Simulation summary

## SnGe$_{2}$Te$_{3}$ [Cm, monoclinic], (010) surface plane, 6.4 Å film
HSE03 results
calculated smallest direct gap: 0.781 eV

## ordered W$_{0.5}$Mo$_{0.5}$Se$_{2}$ [Pmmn, orthorhombic], atomically thin sheet, 1 layer
PBE+D3(BJ) results
electron affinity: 3.66 eV

## Pb$_{3}$S$_{2}$Se [Immm, orthorhombic], neutral point defect V$_{S}$, 30-atom cell
PW91 results
calculated widest gap near the Fermi level: 0.303 eV
calculated gap between filled and empty levels: 0.303 eV

## ordered AgBr$_{0.75}$Cl$_{0.25}$ [Pm$\bar{3}$m, cubic], point defect Pb$_{Ag}$ (next to 4 Br and 2 Cl), 1 in 16
DFT (PBE) results
lattice constant a: 5.850 Å
mean distance from the doped site to its 6 nearest neighbours: 3.001 Å
change in volume per atom: 3.375 %

## Si$_{6}$C$_{5}$Ge [R3, rhombohedral], point defect N$_{Ge}$, 1 in 4
DFT (PBEsol) results
lattice constant a: 5.493 Å
lattice constant c: 15.66 Å
mean distance from the doped site to its 4 nearest neighbours: 1.935 Å
change in volume per atom: -3.566 %

## Ag$_{2}$GeS$_{3}$ [Cmc2$_{1}$, orthorhombic]
PBE0 results
calculated band gap: 2.22 eV
measured: band gap 1.98 eV (optical absorption edge)

## Cd$_{2}$ZrO$_{4}$ [Fd$\bar{3}$m, cubic], neutral point defect V$_{O}$, 28-atom cell, from the pure elements
SCAN results
remark: doubtful: it includes the strain energy of another functional's geometry
defect formation energy: 4.78 eV

## titanium orthosilicate [P2, monoclinic]
r2SCAN meta-GGA results
calculated band gap: 4.64 eV

## Zr2CAl MAX phase [P63/mmc]
r2SCAN meta-GGA results
density of states within about 0.2 eV of the Fermi level: 0.305 states/eV per atom

## Zn2GeSiN4 [Pc]
PET-MAD-S 1.6+D3(BJ) (machine-learned potential) results
energy of formation: -0.73 eV per atom

## MoSeTe [Cm, monoclinic], atomically thin sheet, 1 layer
PBE+D3(BJ) results
cleavage energy: 0.62 J/m²

## ZrSn$_{3}$S$_{8}$ [P2/m, monoclinic], atomically thin sheet, 1 layer
HSE06@PBE results
calculated band gap: 1.81 eV

## ZrWN2 [P-6m2], (11-20) surface, 3.7 Å film
DFT (PBE) results
work function: 3.04 eV

## NaMgBO$_{3}$ [C2/c, monoclinic], point defect Pb$_{Na}$, 1 in 6
HSEsol results
calculated widest gap near the Fermi level: 2.911 eV
calculated gap between filled and empty levels: 1.419 eV
net spin moment of the cell: 1 μB
largest spin moment on one atom: 0.161 μB

## Ga$_{2}$AlNAs$_{2}$ [I$\bar{4}$m2, tetragonal], (100) surface plane, 7.5 Å film
DFT (PBEsol) results
mean distance to the nearest neighbour: 2.183 Å
distance between the film's outermost nuclei: 6.325 Å
shortest distance between two atoms: 1.911 Å

## Zr$_{3}$WTiC$_{5}$ [R3m, rhombohedral]
SevenNet-l3i5 (machine-learned potential) results
bulk modulus: 257 GPa

## ilmenite nickel titanium oxide
HSE03 results
remark: not the ground state
calculated band gap: 3.45 eV

## TiMoN [C2/c, monoclinic], point defect S$_{N}$, 1 in 10
DFT (PBEsol) results
substitution energy: 2.24 eV

## ordered Cd$_{0.5}$Zn$_{0.5}$Mo$_{0.5}$W$_{0.5}$O$_{4}$ [P2, monoclinic]
DFT (PBE) results
remark: doubtful
mean electron mass: 1.98 electron masses

## niobium(IV) selenide [P6$_{3}$/mmc, hexagonal], atomically thin sheet, 2 layers
DFT-LDA results
work function: 5.84 eV
measured: NbSe2 (P63/mmc): work function 5.9 eV

## TiAl [C2/m], (010) surface, 13.2 Å film
DFT (PBEsol) results
work function: 3.51 eV

## Re$_{2}$C [P6$_{3}$/mmc, hexagonal], neutral point defect H$_{i}$, 24-atom cell, C-rich
PET-OMAD-S (machine-learned potential) results
defect formation energy: 0.72 eV

## MnNiCl$_{2}$Br$_{2}$ [C2/m, monoclinic], atomically thin sheet, 1 layer
rVV10 results
electron affinity: 5.69 eV

## ilmenite-type lithium metaniobate, (0001) surface plane, 18.9 Å film
PBE+D2 results
ionization potential: 6.72 eV

## Al3InO6 [Pc]
MACE-MPA-0+D3(BJ) (machine-learned potential) results
transverse speed of sound in a polycrystal: 4.705 km/s
elastic Debye temperature: 743.1 K

## rhombohedral perovskite BiAlO$_{3}$, (11$\bar{2}$0) surface plane, 5.4 Å film
DFT (PBEsol) results
mean distance to the nearest neighbour: 1.867 Å
distance between the film's outermost nuclei: 3.838 Å
shortest distance between two atoms: 1.755 Å

## ScAlIn$_{2}$O$_{6}$ [R3, rhombohedral]
DFT (PBEsol) results
energy of formation: -2.45 eV per atom

## ordered Ga$_{0.5}$Al$_{0.5}$As [Cm, monoclinic]
DFT-LDA results
calculated widest gap near the Fermi level: 0.983 eV
calculated gap between filled and empty levels: 0.983 eV

## CaCdS$_{2}$O$_{8}$ [Amm2, orthorhombic], (010) surface plane, 3.5 Å film
revPBE+D3 results
electron affinity: 3.56 eV

## AlCo [P4/mmm, tetragonal]
optB88-vdW results
density of states within about 0.4 eV of the Fermi level: 0.459 states/eV per atom
shear modulus (Hill average): 106.8 GPa
Young's modulus (Hill average): 268.5 GPa
Poisson's ratio (Hill average): 0.258
longitudinal speed of sound in a polycrystal: 7.327 km/s
transverse speed of sound in a polycrystal: 4.187 km/s
measured: AlCo (Pm-3m): Young's modulus 300 GPa

## zinc iron oxide [I4$_{1}$/amd, tetragonal], neutral point defect V$_{O}$, 28-atom cell
DFT (PBE) results
mean outward shift of the defect site's first shell of neighbours: 0.268 Å
largest shift of a host atom: 0.568 Å

## PdAg$_{2}$ [Immm, orthorhombic], (001) surface plane, 13.0 Å film
AM05 results
work function: 4.30 eV